{"compound": "Cs2SrMnI2Br4", "space_group": "I4/mmm", "method": "MACE-MPA-0 (machine-learned potential)", "remark": "doubtful: the cell and its end members may not have kept one structure", "energy of mixing from Cs2SrMnBr6 and Cs2SrMnI6 in the Fm-3m structure [meV/atom]": 2.196}
{"compound": "BeHg₃S₄", "space_group": "I4̄2m", "system": "-0.5% (001) biaxial strain", "method": "HISS", "remark": "without LO-TO splitting", "highest zone-center phonon frequency [cm⁻¹]": 506}
{"compound": "SrCd₂O₃", "space_group": "Immm", "method": "DFT (PBEsol)", "remark": "doubtful: the gap is so narrow that the bands may be crossed or inverted", "theoretical smallest direct gap [eV]": 0.623}
{"compound": "CuInSe₂", "space_group": "Pm", "system": "under 0.5 GPa", "method": "vdW-DF2", "lowest optical phonon at the zone centre (negative if imaginary) [cm⁻¹]": 16.72}
{"compound": "MnAl", "space_group": "Pm3̄m", "method": "DFT (PBEsol)", "remark": "without LO-TO splitting", "highest zone-center phonon frequency [cm⁻¹]": 346}
{"compound": "Mo₄Cu₃Pt", "space_group": "Cmm2", "method": "PET-OMat-S (machine-learned potential)", "remark": "without LO-TO splitting", "highest zone-center phonon frequency [cm⁻¹]": 237}
{"compound": "LaRh₂NiB", "space_group": "P4/mmm", "system": "cell parameters taken from ScRh₂NiB", "method": "DFT (r2SCAN)", "resistivity times mean free path, ρλ (in the basal plane) [10⁻¹⁶ Ω m²]": 28.11, "resistivity times mean free path, ρλ (along c) [10⁻¹⁶ Ω m²]": 49.61}
{"compound": "MgCN₂", "space_group": "I4̄2d", "method": "GAM", "mean electronic relative permittivity": 2.772, "long-wavelength refractive index (mean over directions)": 1.665, "birefringence (extraordinary less ordinary index)": 0.336}
{"compound": "CuHg₂AlSe₂S₂", "space_group": "Fmm2", "method": "DFT (PBEsol)", "shear modulus (Hill average) [GPa]": 20.70, "Young's modulus (Hill average) [GPa]": 56.22, "highest zone-centre vibration of the computed cell [cm⁻¹]": 390.9, "energy of mixing from CuHg2AlS4 and CuHg2AlSe4 in the I-42m structure [meV/atom]": 6.684, "Poisson's ratio (Hill average)": 0.358, "longitudinal speed of sound in a polycrystal [km/s]": 3.817}
{"compound": "Zr6AuSn", "space_group": "Pm-3", "method": "optB88-vdW", "remark": "doubtful: it includes the strain energy of another functional's geometry", "formation energy [eV per atom]": -0.37}
{"compound": "CsTlSnCl5Br", "space_group": "Imm2", "method": "DFT (PBEsol)", "remark": "doubtful", "hole mass (harmonic mean over directions) [m_e]": 1.267}
{"compound": "Nb2PdSi2", "space_group": "Immm", "system": "-1.5% uniaxial strain along [100]", "method": "r2SCAN+rVV10", "density of states within about 0.2 eV of the Fermi level [states/eV per atom]": 0.309, "energy relative to the unstrained cell [meV/atom]": 2.561, "uniaxial stress, positive in tension [GPa]": -3.570}
{"compound": "BaS₃", "space_group": "Aea2", "system": "uniaxial strain ∥ [010]: +2.4%", "method": "DFT-LDA", "energy relative to the unstrained cell [meV/atom]": 1.799, "uniaxial stress, positive in tension [GPa]": 1.014}
{"compound": "Cu₃PS₄", "space_group": "P4̄3m", "method": "DFT-LDA", "theoretical band gap [eV]": 0.00}
{"compound": "GeSi₃", "space_group": "P6̄m2", "method": "DFT (r2SCAN)", "lattice constant a [Å]": 3.868, "lattice constant c [Å]": 12.79, "density [g/cm³]": 3.144, "mean distance to the nearest neighbour [Å]": 2.369}
{"compound": "Al₃Ru₂", "space_group": "P3̄m1", "system": "cell parameters taken from Al₃Ni₂", "method": "PET-OMat-S (machine-learned potential)", "remark": "without LO-TO splitting", "highest zone-center phonon frequency [cm⁻¹]": 454}
{"compound": "AgInTe2", "space_group": "I-42d", "system": "at 0.5 GPa", "method": "PET-MAD-S 1.6 (machine-learned potential)", "remark": "without LO-TO splitting", "highest zone-center phonon frequency [cm⁻¹]": 163, "lab value": "AgInTe2 (I-42d) at ambient pressure: highest zone-centre phonon 168 cm⁻¹ (far-infrared reflectivity)"}
{"compound": "CaRh₂GaSi", "space_group": "I4mm", "method": "DFT-LDA", "theoretical band gap [eV]": 0.00}
{"compound": "WNb", "space_group": "P2₁/m", "method": "DFT (r2SCAN)", "density [g/cm³]": 13.70, "mean distance to the nearest neighbour [Å]": 2.770, "lattice constant a [Å]": 2.786, "lattice constant b [Å]": 4.545, "lattice constant c [Å]": 5.376, "β of the conventional cell [°]": 99.82}
{"compound": "Al2Ga3BP6", "space_group": "Pmm2", "method": "hybrid DFT (HSE06)", "theoretical smallest direct gap [eV]": 1.566}
{"compound": "PdNi₂Sn₄", "space_group": "R3̄m", "system": "under 8 GPa", "method": "DFT (r2SCAN)", "volume [Å³ per atom]": 17.9}
{"compound": "Cu₂InAlSe₃S", "space_group": "P1", "method": "hybrid DFT (HSE06)", "density [g/cm³]": 4.961, "mean distance to the nearest neighbour [Å]": 2.365, "lattice constant a [Å]": 5.663, "lattice constant b [Å]": 5.657, "lattice constant c [Å]": 6.877, "mean distance from S to its 4 nearest neighbours [Å]": 2.356}
{"compound": "MnCN2", "space_group": "P-6m2", "system": "on the lattice of FeCN2", "method": "DFT (PBEsol)", "density of states within about 0.4 eV of the Fermi level [states/eV per atom]": 0.472, "highest zone-centre vibration of the computed cell [cm⁻¹]": 1979, "largest spin moment on one atom [μB]": 3.304}
{"compound": "Ba₆Se₃Te₂S", "space_group": "C2/m", "method": "hybrid DFT (HSE06)", "density [g/cm³]": 4.872, "mean distance to the nearest neighbour [Å]": 3.294, "lattice constant a [Å]": 15.04, "lattice constant b [Å]": 6.765, "lattice constant c [Å]": 9.522, "β of the conventional cell [°]": 108.5}